Rb4AgI5 (space group Immm) was studied in DFT-HSE06, where its calculated band gap equals 3.47 eV.
InSiTe3 (space group C2/m, #12) was studied in r2SCAN+D3(BJ), where its lattice parameter a equals 7.066 Å, its lattice parameter b equals 12.24 Å, its lattice constant c equals 7.675 Å, its ρ equals 5.518 g cm⁻³, its average nearest-neighbor distance ⟨dNN⟩ equals 2.567 Å and its angle β between the conventional lattice vectors a and c equals 107.6 degrees.
Within DFT-PBEsol, W2GeSn3 (space group Cm, #8) (+6.75% shear strain between [010] and [001]) is found to have a density of states N(E) averaged over approximately EF ± 0.2 eV of 0.308 states/eV per atom, a strain energy of 35.88 meV per atom and a τ_shear of 9.409 GPa.
Within DFT-r2SCAN, Pd3Sn (space group Fm-3m, #225) is found to have a density of states N(E) averaged over approximately EF ± 0.2 eV of 0.401 states/eV per atom and an average electron speed at the Fermi level of 8.775 10⁵ m/s.
Within DFT-r2SCAN, TaNb3Mo3Al (space group R3) is found to have a lattice parameter a of 7.245 Å, a lattice constant c of 8.873 Å, a ρ of 9.564 g cm⁻³ and an average nearest-neighbor distance ⟨dNN⟩ of 2.629 Å.
Within CAM-B3LYP, Ge4SO7 (space group R3, #146) is found to have a calculated lowest direct bandgap of 4.556 eV and a median photon energy of the optical transitions of 11.37 eV.
B2 SrO was studied in DFT-r2SCAN, where its harmonic mean of the directional hole effective masses equals 0.762 m0.
Within SOGGA, FeCo8 (space group I4/mmm) is found to have a ΔHf of 0.02 eV/atom.
Within DFT-HSE06, UAsTe (space group P4/nmm, #129) (+3% biaxial strain in the (001) plane) is found to have a calculated band gap of 0.00 eV. As measured, unstrained UAsTe (UGeTe type, I4/mmm) has a band gap of 0 eV (metallic, no gap).
Cd2HgS3 (space group Imm2, #44) was studied in GAM, where its bulk elastic modulus equals 46 GPa.
Within rev-vdW-DF2, PS3F (space group Pc, #7) (+2.4% biaxial strain in the (100) plane) is found to have a harmonic mean of the directional hole effective masses of 1.161 m0, a strain energy of 1.635 meV per atom and an average of the two in-plane principal stresses (tension taken as positive) of 0.466 GPa.
Within DFT-HSE06, La6PAs5 (space group C2/m, #12) (+3% shear strain between [001] and [010]) is found to have a calculated band gap of 0.00 eV.
UPtGa5 (space group P4/mmm, #123) was studied in DFT-r2SCAN, where its cell volume per atom equals 18.1 Å3/atom.
Within HSE06+D3(BJ), W3VSe8 (space group P-6m2) (+1.6% biaxial strain in the (10-10) plane, other dimensions held) is found to have a highest spin magnetic moment among all atomic sites of 1.292 μ_B.
K2S3 (space group Cmc21, #36) (+1.6% uniaxial strain along [100]) was studied in DFT-PBEsol, where its lattice parameter a equals 7.283 Å, its lattice parameter b equals 9.939 Å, its lattice constant c equals 7.278 Å, its ρ equals 2.199 g cm⁻³, its average nearest-neighbor distance ⟨dNN⟩ equals 2.506 Å and its distance from potassium to the closest atom in its first coordination shell equals 3.079 Å. When K2S3 (Cmc21) is measured, a = 7.309, b = 9.914, c = 7.473 Å (diffraction, on the paper's own axes). When unstrained K2S3 (Cmc21) is measured, the density is 2.146 g/cm³ (X-ray density).
ZrSnS2Se2 (space group Cm, #8) (+3% biaxial strain in the (010) plane, other dimensions held) was studied in DFT-r2SCAN (remark: doubtful: the gap is so narrow that the bands may be crossed or inverted), where its calculated lowest direct bandgap equals 0.145 eV.
Within r2SCAN+D3(BJ), C10H10Cl2HgN6O2 (space group P-1) (at 6 GPa) is found to have a cell volume per atom of 8.9 Å3/atom. As measured, C10H10Cl2HgN6O2 (P-1) at ambient pressure has a volume of 11.54 Å³/atom (298 K, diffraction).
W2S2SeTe (space group P3m1, #156) (-3% biaxial strain in the (0001) plane, other dimensions held) was studied in GLLB-SC, where its calculated band gap equals 1.21 eV.
Within DFT-r2SCAN, Pt2In3 (space group P-3m1) (-1.5% uniaxial strain along [0001]) is found to have a cell volume per atom of 20.1 Å3/atom.
zinc-blende CdS (space group F-43m) was studied in DFT-r2SCAN, where its CBM effective mass equals 0.15 m0. Experiment gives CdS (wurtzite, P63mc) an electron mass of 0.204 m_e (300 K).
Ba2RuFeO6 (space group Fm-3m, #225) (+1.5% uniaxial strain along [111]) was studied in r2SCAN+rVV10, where its net magnetization equals 0.80 μB/atom.
Within DFT-PBEsol, Hf3Zr3N2 (space group R32) is found to have a calculated band gap of 0.00 eV.
Within PET-OMat-S (machine-learned potential), TaGe2 (space group P6222) is found to have a bulk elastic modulus of 152 GPa.
Within BEEF-vdW, TiW3Si2C6 (space group P3m1, #156) (remark: doubtful: the average over energy may be far from the value at the Fermi level itself, and can even change the other way) is found to have a density of states N(E) averaged over approximately EF ± 0.4 eV of 0.395 states/eV per atom.
Au2Cu3NiIn2 (space group Amm2, #38) was studied in DFT-PBEsol, where its cell volume per atom equals 15.0 Å3/atom.
KTlZn2Bi2 (space group P-3m1, #164) was studied in DFT-r2SCAN, where its ΔHf equals -0.17 eV/atom.
Within DFT-r2SCAN, Zr2Fe2GeSb (space group I-42d, #122) (no spin) is found to have a cell volume per atom of 18.0 Å3/atom.
Co3Zn2B2 (space group Cmmm, #65) was studied in MACE-MPA-0 (machine-learned potential), where its cell volume per atom equals 10.0 Å3/atom.
AsOF (space group Pnma, #62) was studied in PBEsol+D3(BJ), where its ΔHf equals -1.52 eV/atom.
Cr2OSBr2 (space group Pmmn) was studied in r2SCAN+rVV10, where its harmonic mean of the directional hole effective masses equals 0.955 m0 and its highest spin magnetic moment among all atomic sites equals 2.756 μ_B.
Within rVV10, XeCl4 (space group I4/m, #87) (at 4 GPa) is found to have a cell volume per atom of 26.8 Å3/atom.
Within PET-OMat-S (machine-learned potential), Eu6Pt2Au (space group P-31m, #162) is found to have a lowest zone-center optical phonon frequency (negative if imaginary) of 40.62 1/cm.